compound & space group & measured & theory & mean atomic volume [Å³/atom] \\
\hline
rutile MgF2 & #136 & volume 10.73 Å³/atom (diffraction) & DFT-r2SCAN & 10.8 \\